Simulation summary

Au2Bi [Fd-3m], neutral Bi vacancy, 24-atom cell, Au-rich by r2SCAN (remark: doubtful) → formation energy E<sub>f</sub> 0.75 eV
monoclinic Fe<sub>3</sub>CoNi<sub>8</sub> [P2/m, no. 10], V<sub>Fe</sub><sup>0</sup> center (next to 2 Co and 10 Ni), 24 atoms per supercell by LDA → electronic DOS in a window of about ±0.4 eV centered on the Fermi energy 0.927 states/eV per atom, near-E<sub>F</sub> spin polarization -41.17 %, net μ<sub>spin</sub> per cell 25.86 μB, maximum spin magnetic moment on a single atom 2.651 μB
tetragonal ordered CaMo<sub>0.5</sub>W<sub>0.5</sub>O<sub>4</sub> [I-4, no. 82] by LDA → Hill shear modulus 32.73 GPa, polycrystalline Young's modulus (Hill) 88.06 GPa, highest phonon frequency at q = 0 for the cell used in the calculation 915.1 cm⁻¹, ΔE<sub>mix</sub> vs. I41/a CaWO<sub>4</sub> and I41/a CaMoO<sub>4</sub> 0.161 meV atom⁻¹, Poisson's ratio from the Hill-averaged bulk and shear moduli 0.345, longitudinal acoustic velocity (polycrystalline average) 4.997 km s⁻¹
tetragonal Ga<sub>2</sub>S<sub>2</sub>Te [I4<sub>1</sub>md, no. 109], As<sub>Te</sub> center, doped with 25% arsenic by r2SCAN → net μ<sub>spin</sub> per cell 1 μB, maximum spin magnetic moment on a single atom 0.359 μB
MnBiSbTe4 [R3m], sheet, 2 layers by r2SCAN+rVV10 → net magnetic moment μ 0.71 Bohr magnetons per atom
TiN by WC → electronic DOS in a window of about ±0.4 eV centered on the Fermi energy 0.414 states/eV per atom
monoclinic BiSbSe<sub>2</sub>Te [C2/m, no. 12], 2D sheet, 2 ML by PBE+D3(BJ) → cleavage energy E<sub>cl</sub> 0.42 J/m2
tetragonal TiVCN [P4/mmm, no. 123], Vac<sub>N</sub><sup>0</sup> center, 32 atoms per supercell by r2SCAN → average displacement of first-nearest-neighbor atoms away from the defect site 0.094 angstrom, max. displacement of host atoms 0.120 angstrom
rhombohedral Ni<sub>3</sub>TeO<sub>6</sub> [R3, no. 146], N<sub>O</sub> center (site 2 of 2), 1 out of 24 by PBEsol (remark: not the ground state) → net μ<sub>spin</sub> per cell 22.98 μB, maximum spin magnetic moment on a single atom 1.556 μB
(11-20) hexagonal MoRu surface [P-6m2, no. 187], film thickness 6.8 Å by PBEsol → electronic DOS in a window of about ±0.2 eV centered on the Fermi energy 1.171 states/eV per atom
γ-CuCl by HSE06 → calculated direct gap E<sub>g</sub>,dir 2.463 eV [expt.: band gap = 3.39 eV (2 K)]
(10-11) trigonal TiO<sub>2</sub> surface [P3<sub>1</sub>21, no. 152], film thickness 7.8 Å by LDA → EA 5.00 eV [expt.: TiO2 (phase not stated): electron affinity = 4.1 eV]
monoclinic TaSnSe<sub>4</sub> [P2/m, no. 10], 2D sheet, 1L by r2SCAN+rVV10 → calculated energy gap 0.00 eV
hexagonal ordered Ta<sub>0.5</sub>Nb<sub>0.5</sub>N [P-6m2, no. 187] by LDA → electronic DOS in a window of about ±0.2 eV centered on the Fermi energy 0.079 states/eV per atom
orthorhombic Ti<sub>2</sub>WSi<sub>6</sub> [C222, no. 21] by r2SCAN+rVV10 → electronic DOS in a window of about ±0.4 eV centered on the Fermi energy 0.282 states/eV per atom
Al2AsP [Cm] by r2SCAN (remark: doubtful) → average electron effective mass 0.36 m₀
TiSe2O6 [P21/c], Ta substituting for Ti, 1 in 4 by PBE → unit-cell parameter a 4.944 angstrom, unit-cell parameter b 8.547 angstrom, cell length c 7.134 angstrom, average distance from the dopant site to its 6 nearest neighbors 1.988 angstrom, relative change in mean atomic volume 1.655 %
D019 Ti<sub>3</sub>Sn [P6<sub>3</sub>/mmc, no. 194] by SevenNet-l3i5 (machine-learned potential) → V/N 18.0 Å^3/atom
SnSiGe2 [R3m] by PET-OMat-S (machine-learned potential) → V/N 25.8 Å^3/atom
AlN, (0001) film, about 15 Å thick, with Ga for the outermost Al by PBEsol → valence band maximum below the vacuum level 4.87 eV
Ag2InSn, (010) film, about 10 Å thick (on the ordered crystal's own axes), with Al for the outermost In by PBEsol (remark: doubtful) → electronic DOS in a window of about ±0.2 eV centered on the Fermi energy 0.414 states/eV per atom
trigonal WN [P3m1, no. 156] by r2SCAN → electronic DOS in a window of about ±0.4 eV centered on the Fermi energy 0.632 states/eV per atom
monoclinic ordered In<sub>0.5</sub>Ga<sub>0.5</sub>S<sub>0.75</sub>Te<sub>0.25</sub> [Cm, no. 8], 2D sheet, 1L by HSE06@PBE → EA 3.96 eV
(010) orthorhombic CoNiGeSi surface [Pmc2<sub>1</sub>, no. 26], film thickness 5.8 Å by r2SCAN → work function Φ 4.33 eV